| Crystal | Symmetry | Case | Functional | Remark | Result | experiment |
|---|---|---|---|---|---|---|
| Tl4CsF5 | P-1, No. 2 | - | DFT-r2SCAN | - | average volume per atom 24.9 A^3/atom | - |
| CrHgF6 | R-3, No. 148 | - | r²SCAN+U | - | ρ_calc 5.63 g/cc | - |
| Cu4PbCs2S4 | C2/m, No. 12 | - | DFT-r2SCAN | - | formation energy from the elements -0.66 eV per atom | - |
| Cs2PdI5 | P4/mmm | - | DFT-HSE06 | - | calculated band-gap energy 0.41 eV | - |
| MnNiAc2O6 | Fm-3m, No. 225 | - | r²SCAN+U fit to orders, Monte Carlo | - | Curie temperature T_C by total-energy mapping 348 K | - |
| CoFe3B2 | Pma2, No. 28 | - | DFT-r2SCAN | - | site magnetic moment (max.) 2.49 μ_B; magnetic polarization J 1.82 T; absolute spin polarisation at the Fermi level 60 %; ferromagnetic stabilization energy relative to the lowest competing magnetic order 94 meV per magnetic atom | - |
| YbTlF3 | Pm-3m, No. 221 | - | r²SCAN+rVV10 | the magnetic order is undecided | site magnetic moment (max.) 0.33 μ_B; magnetic polarization J 0.04 T; absolute spin polarisation at the Fermi level 83 %; ferromagnetic stabilization energy relative to the lowest competing magnetic order 2 meV per magnetic atom | - |
| Cu2CoMnS4 | I-42m | - | DFT-r2SCAN | - | formation energy from the elements -0.45 eV per atom | - |
| Pt2ZnMgO6 | R3, No. 146 | - | DFT-r2SCAN | - | formation energy from the elements -1.29 eV per atom | - |
| α-Mn2O3 | Ia-3, No. 206 | double counting: following, kelvin: 600 | PBEsol+DMFT at 600 K, paramagnetic | - | PM-phase electronic gap within DMFT 0.6 eV; largest long-lived local moment of the paramagnet along a single axis from dynamical mean-field theory 3.9 μ_B; maximum instantaneous local moment along a single axis (DMFT) 4.01 μ_B | Mn2O3 (Ia-3): band gap = 1.4 eV (film, optical absorptance) |
| NbNaSe2 | P6_3/mmc, No. 194 | - | DFT-r2SCAN | - | reaction energy for release of solid selenium 1.92 eV per Se atom | - |
| CdLi2SiS4 | Pmn2_1, No. 31 | - | DD-r²SCANH with spin-orbit coupling | - | energy by which the lowest direct gap exceeds the band gap with the DD-r2SCANH functional 0.04 eV | - |